We ran r²SCAN+DMFT at 600 K with a fixed double counting, paramagnetic on Co₃FeGe (space group #63) and found that its paramagnet's gap by DMFT is 0.0 eV, its largest instantaneous local moment along one axis by DMFT is 2.73 μB and its paramagnet's largest lasting local moment along one axis by DMFT is 2.50 μB.
We ran r²SCAN+DMFT at 600 K with a fixed double counting, paramagnetic on FeMnB₂ (space group #38) and found that its paramagnet's gap by DMFT is 0.0 eV, its largest instantaneous local moment along one axis by DMFT is 2.19 μB and its paramagnet's largest lasting local moment along one axis by DMFT is 1.16 μB.
When GaTi₄C₂ (space group #63) is calculated with PBEsol+DMFT at 600 K with a fixed double counting, paramagnetic, the paramagnet's gap by DMFT is 0.0 eV, the mass enhancement by DMFT is 1.16, the electronic heat capacity coefficient γ by DMFT, per formula unit is 10.8 mJ/(mol K²), the instantaneous local moment by DMFT is 1.587 μB and the lasting local moment by DMFT is 0.16 μB.
When BeFe (space group #123) is calculated with PBEsol+DMFT at 600 K with a fixed double counting, paramagnetic, the paramagnet's gap by DMFT is 0.0 eV, the largest instantaneous local moment along one axis by DMFT is 2.03 μB and the paramagnet's largest lasting local moment along one axis by DMFT is 1.36 μB.
When Mn3As (space group Cmcm) is calculated with PBEsol+DMFT at 600 K with a fixed double counting, paramagnetic, the paramagnet's gap by DMFT is 0.0 eV, the largest instantaneous local moment along one axis by DMFT is 3.79 μB and the paramagnet's largest lasting local moment along one axis by DMFT is 3.70 μB.
When C15 Fe₂Zr is calculated with r²SCAN+DMFT at 600 K with a fixed double counting, paramagnetic, the paramagnet's gap by DMFT is 0.0 eV, the largest instantaneous local moment along one axis by DMFT is 1.99 μB and the paramagnet's largest lasting local moment along one axis by DMFT is 0.83 μB.
When Cu₇Mn (space group #225) is calculated with r²SCAN+DMFT at 600 K with a fixed double counting, paramagnetic, the paramagnet's gap by DMFT is 0.0 eV, the largest instantaneous local moment along one axis by DMFT is 3.60 μB and the paramagnet's largest lasting local moment along one axis by DMFT is 3.50 μB.
We ran r²SCAN+DMFT at 600 K with a fixed double counting, paramagnetic on Al₄FeDy (space group #51) (remark: 4f levels left out; 4f moments left out) and found that its paramagnet's gap by DMFT is 0.0 eV, its mass enhancement by DMFT is 1.22, its electronic heat capacity coefficient γ by DMFT, per formula unit is 7.6 mJ/(mol K²), its largest instantaneous local moment along one axis by DMFT is 1.64 μB and its paramagnet's largest lasting local moment along one axis by DMFT is 0.23 μB.
We ran r²SCAN+DMFT at 600 K with a fixed double counting, paramagnetic on MnGa2 (space group P-1) (double counting: fixed, bands: r2scan, kelvin: 600) and found that its paramagnet's gap by DMFT is 0.0 eV, its paramagnet's largest lasting local moment along one axis by DMFT is 2.40 μB and its largest instantaneous local moment along one axis by DMFT is 2.97 μB.
We ran r²SCAN+DMFT at 600 K with a fixed double counting, paramagnetic on InFe₂Sc₆ (space group #71) and found that its paramagnet's gap by DMFT is 0.0 eV.
When MnTaP (space group #62) is calculated with r²SCAN+DMFT at 600 K with a fixed double counting, paramagnetic, the paramagnet's gap by DMFT is 0.0 eV, the largest instantaneous local moment along one axis by DMFT is 2.13 μB and the lasting local moment by DMFT is 1.06 μB.
When Al₉Fe₃Y (space group #12) (j: 0.4, double counting: fixed, bands: pbesol, kelvin: 600) is calculated with PBEsol+DMFT at 600 K with J = 0.4 eV and a fixed double counting, paramagnetic, the paramagnet's gap by DMFT is 0.0 eV, the mass enhancement by DMFT is 1.66, the electronic heat capacity coefficient γ by DMFT, per formula unit is 64.5 mJ/(mol K²), the paramagnet's largest lasting local moment along one axis by DMFT is 0.60 μB and the largest instantaneous local moment along one axis by DMFT is 1.66 μB.
We ran r²SCAN+DMFT at 600 K with a fixed double counting, paramagnetic on Ti₈C₄O₃ (space group #12) and found that its paramagnet's gap by DMFT is 0.0 eV, its mass enhancement by DMFT is 1.15, its instantaneous local moment by DMFT is 1.515 μB and its lasting local moment by DMFT is 0.10 μB.
When TaTi₄C₄ (space group #87) is calculated with r²SCAN+DMFT at 600 K with a fixed double counting, paramagnetic, the paramagnet's gap by DMFT is 0.0 eV, the mass enhancement by DMFT is 1.07, the electronic heat capacity coefficient γ by DMFT, per formula unit is 8.8 mJ/(mol K²), the largest instantaneous local moment along one axis by DMFT is 1.50 μB and the paramagnet's largest lasting local moment along one axis by DMFT is 0.00 μB.
We ran PBEsol+DMFT at 600 K with a fixed double counting, paramagnetic on V₂Ti₃Si₃ (space group #193) and found that its paramagnet's gap by DMFT is 0.0 eV, its mass enhancement by DMFT is 1.22, its electronic heat capacity coefficient γ by DMFT, per formula unit is 18.6 mJ/(mol K²), its instantaneous local moment by DMFT is 1.844 μB and its lasting local moment by DMFT is 0.19 μB.
We ran PBEsol+DMFT at 600 K with a fixed double counting, paramagnetic on Mn₂Mg (space group #194) (double counting: fixed, bands: pbesol, kelvin: 600) and found that its paramagnet's gap by DMFT is 0.0 eV, its lasting local moment by DMFT is 3.22 μB and its largest instantaneous local moment along one axis by DMFT is 3.44 μB.
We ran r²SCAN+DMFT at 600 K with a fixed double counting, paramagnetic on AlNb₃C₂ (space group #194) and found that its paramagnet's gap by DMFT is 0.0 eV, its mass enhancement by DMFT is 1.06, its instantaneous local moment by DMFT is 1.687 μB and its lasting local moment by DMFT is 0.06 μB.
When WTi₃C₄ (space group #139) is calculated with r²SCAN+DMFT at 600 K with a fixed double counting, paramagnetic, the paramagnet's gap by DMFT is 0.0 eV, the mass enhancement by DMFT is 1.05, the electronic heat capacity coefficient γ by DMFT, per formula unit is 5.4 mJ/(mol K²), the largest instantaneous local moment along one axis by DMFT is 1.48 μB and the paramagnet's largest lasting local moment along one axis by DMFT is 0.00 μB.
We ran PBEsol+DMFT at 600 K with a fixed double counting, paramagnetic on FeNi7 (space group Fm-3m) and found that its paramagnet's gap by DMFT is 0.0 eV, its largest instantaneous local moment along one axis by DMFT is 2.86 μB and its paramagnet's largest lasting local moment along one axis by DMFT is 2.65 μB.
When Ga₂Fe₃ (space group #166) is calculated with r²SCAN+DMFT at 600 K with a fixed double counting, paramagnetic, the paramagnet's gap by DMFT is 0.0 eV, the largest instantaneous local moment along one axis by DMFT is 2.17 μB and the paramagnet's largest lasting local moment along one axis by DMFT is 1.40 μB.
When antiperovskite AlTi₃C is calculated with PBEsol+DMFT at 600 K with a fixed double counting, paramagnetic, the paramagnet's gap by DMFT is 0.0 eV, the mass enhancement by DMFT is 1.21, the electronic heat capacity coefficient γ by DMFT, per formula unit is 7.7 mJ/(mol K²), the instantaneous local moment by DMFT is 1.606 μB and the lasting local moment by DMFT is 0.10 μB.
When CoCaSi₂ (space group #11) is calculated with PBEsol+DMFT at 600 K with a fixed double counting, paramagnetic, the paramagnet's gap by DMFT is 0.0 eV, the mass enhancement by DMFT is 1.15, the electronic heat capacity coefficient γ by DMFT, per formula unit is 3.6 mJ/(mol K²), the largest instantaneous local moment along one axis by DMFT is 1.33 μB and the paramagnet's largest lasting local moment along one axis by DMFT is 0.08 μB.
We ran r²SCAN+DMFT at 600 K with a fixed double counting, paramagnetic on Ti4AlN2 (space group Cmcm) and found that its paramagnet's gap by DMFT is 0.0 eV, its mass enhancement by DMFT is 1.17, its instantaneous local moment by DMFT is 1.555 μB and its lasting local moment by DMFT is 0.10 μB.
When L10 PtMn is calculated with PBEsol+DMFT at 600 K with a fixed double counting, paramagnetic, the paramagnet's gap by DMFT is 0.0 eV, the largest instantaneous local moment along one axis by DMFT is 4.03 μB and the paramagnet's largest lasting local moment along one axis by DMFT is 3.93 μB. Experiment gives PtMn (P4/mmm) a band gap of 0 eV (metallic, no gap).
When FeMnAs (space group #189) is calculated with r²SCAN+DMFT at 600 K with a fixed double counting, paramagnetic, the paramagnet's gap by DMFT is 0.0 eV, the largest instantaneous local moment along one axis by DMFT is 3.59 μB and the paramagnet's largest lasting local moment along one axis by DMFT is 3.39 μB.
We ran r²SCAN+DMFT at 600 K with a fixed double counting, paramagnetic on Rh₄Fe₃Ge (space group #123) and found that its paramagnet's gap by DMFT is 0.0 eV, its instantaneous local moment by DMFT is 2.933 μB and its lasting local moment by DMFT is 2.74 μB.
We ran r²SCAN+DMFT at 600 K with a fixed double counting, paramagnetic on Ir3Si (space group I4/mcm) and found that its paramagnet's gap by DMFT is 0.0 eV, its mass enhancement by DMFT is 1.11, its instantaneous local moment by DMFT is 1.31 μB and its lasting local moment by DMFT is 0.06 μB.
We ran PBEsol+DMFT at 600 K with a fixed double counting, paramagnetic on Ir₂NiBa (space group #160) and found that its paramagnet's gap by DMFT is 0.0 eV, its mass enhancement by DMFT is 1.22, its electronic heat capacity coefficient γ by DMFT, per formula unit is 24.4 mJ/(mol K²), its largest instantaneous local moment along one axis by DMFT is 1.01 μB and its paramagnet's largest lasting local moment along one axis by DMFT is 0.22 μB.
When IrTiGe (space group #46) is calculated with r²SCAN+DMFT at 600 K with a fixed double counting, paramagnetic, the paramagnet's gap by DMFT is 0.0 eV, the mass enhancement by DMFT is 1.18, the instantaneous local moment by DMFT is 1.627 μB and the lasting local moment by DMFT is 0.33 μB. Experiment gives IrTiGe (Pnma) a band gap of 0 eV (a metal, no gap).
We ran PBEsol+DMFT at 600 K with a fixed double counting, paramagnetic on Nb₇Zr (space group #166) and found that its paramagnet's gap by DMFT is 0.0 eV, its mass enhancement by DMFT is 1.09, its electronic heat capacity coefficient γ by DMFT, per formula unit is 34.0 mJ/(mol K²), its instantaneous local moment by DMFT is 1.747 μB and its lasting local moment by DMFT is 0.14 μB.
When GaFeMn (space group #194) (double counting: fixed, bands: r2scan, kelvin: 600) is calculated with r²SCAN+DMFT at 600 K with a fixed double counting, paramagnetic, the paramagnet's gap by DMFT is 0.0 eV, the lasting local moment by DMFT is 3.14 μB and the largest instantaneous local moment along one axis by DMFT is 3.40 μB.
We ran PBEsol+DMFT at 600 K with a fixed double counting, paramagnetic on ZnCuFe (space group #129) (double counting: fixed, bands: pbesol, kelvin: 600) and found that its paramagnet's gap by DMFT is 0.0 eV, its mass enhancement by DMFT is 3.53, its electronic heat capacity coefficient γ by DMFT, per formula unit is 36.6 mJ/(mol K²), its lasting local moment by DMFT is 1.53 μB and its largest instantaneous local moment along one axis by DMFT is 2.21 μB.